Simulation summary

Formula & Symmetry & Case & Theory & Volume [Å³/atom] & measured \\
\hline
FeS & P4/nmm & no spin & r²SCAN+rVV10 & 15.8 & FeS (P4/nmm): volume = 16.98 Å³/atom (diffraction) \\
monoclinic Hf$_{2}$Ti$_{3}$Ga$_{4}$ & P2$_{1}$/c & - & r2SCAN & 17.2 & - \\